omega-WB2: calculated and measured properties

Resistivity at 300 K
- lab: 23.49 μΩ cm (polycrystal, 295 K, four-point probe)
- calculated, PBEsol with spin–orbit coupling: 12 μΩ cm
- calculated, the Boltzmann equation for a metal (on r2SCAN's electron-phonon coupling, with PBEsol's spin-orbit correction): 12.45 μΩ cm
- calculated, r²SCAN: 11 μΩ cm

Lattice constant a
- lab: 2.984 Å (polycrystal, powder XRD)
- calculated, PBEsol: 3.002 Å
- calculated, r2SCAN0: 3.004 Å
- calculated, PBE0: 3.008 Å
- calculated, r²SCAN: 3.012 Å
- calculated, PBE: 3.019 Å
- calculated, revPBE: 3.028 Å
- calculated, BEEF-vdW: 3.016 Å
- calculated, MS2: 2.982 Å
- calculated, BLYP: 3.038 Å
- calculated, r2SCAN+rVV10: 3.005 Å
- calculated, revTPSS: 2.997 Å
- calculated, HSE06: 3.007 Å
- calculated, vdW-DF3-opt2: 3.007 Å
- calculated, LDA: 2.981 Å

Volume
- lab: 8.91 Å³/atom (diffraction)
- calculated, vdW-DF2: 9.61 Å³/atom
- calculated, PBEsol: 9.06 Å³/atom
- calculated, PBE: 9.231 Å³/atom
- calculated, AM05: 9.02 Å³/atom
- calculated, PBE0: 9.06 Å³/atom
- calculated, vdW-DF-cx: 9.15 Å³/atom
- calculated, r²SCAN: 9.13 Å³/atom
- calculated, rVV10: 9.35 Å³/atom
- calculated, HSE06: 9.06 Å³/atom
- calculated, MS2: 9.04 Å³/atom
- calculated, HSE06+D3: 8.81 Å³/atom
- calculated, SCAN: 9.04 Å³/atom
- calculated, r2SCAN0: 9 Å³/atom
- calculated, revPBE+D3: 8.94 Å³/atom

Bulk modulus
- lab: 349 GPa (powder, ultrasonic)
- calculated, PET-OMAD-S (machine-learned potential): 308.3 GPa
- calculated, HSEsol: 358 GPa
- calculated, PBE: 322 GPa
- calculated, HSE06: 347.9 GPa
- calculated, BLYP: 294 GPa
- calculated, vdW-DF3-opt2: 328 GPa
- calculated, the RPA on the bulk modulus (on r2SCAN's orbitals): 329 GPa
- calculated, B3LYP: 323 GPa
- calculated, PBEsol: 337.9 GPa
- calculated, vdW-DF-cx: 330 GPa
- calculated, LDA: 351 GPa
- calculated, PBE0: 350 GPa
- calculated, r²SCAN: 337 GPa
- calculated, r2SCAN+rVV10: 340.7 GPa

Band gap
- lab: 0 eV (metallic, no gap)
- calculated, WC: 0.00 eV
- calculated, r2SCAN+SOC: 0.00 eV
- calculated, LDA: 0.00 eV
- calculated, MS-PBEl: 0.00 eV
- calculated, PW91: 0.00 eV
- calculated, SCAN: 0.00 eV
- calculated, TPSS: 0.00 eV
- calculated, PBE: 0.00 eV
- calculated, r²SCAN: 0.00 eV
- calculated, AM05: 0.00 eV
- calculated, HSE06: 0.00 eV
- calculated, PBEsol: 0.00 eV
- calculated, HISS: 0.00 eV
- calculated, rev-vdW-DF2: 0.00 eV

Lattice constant c
- lab: 13.887 Å (polycrystal, Guinier X-ray powder diffraction)
- lab: 13.867 Å (powder, 300 K, X-ray diffraction)
- lab: 13.879 Å (X-ray diffraction)
- lab: 13.886 Å (polycrystal, powder XRD)
- calculated, HSE06: 13.88 Å
- calculated, r2SCAN+D4: 13.94 Å
- calculated, LDA: 13.87 Å
- calculated, PBE+D3: 13.97 Å
- calculated, PBE: 14.06 Å
- calculated, optB88-vdW: 14.13 Å
- calculated, HSEsol: 13.82 Å
- calculated, revPBE+D3: 13.94 Å
- calculated, PBEsol: 13.95 Å
- calculated, vdW-DF3-opt2: 14.04 Å
- calculated, SCAN: 13.98 Å
- calculated, PBE0: 13.88 Å
- calculated, MS2: 14.09 Å
- calculated, r²SCAN: 13.97 Å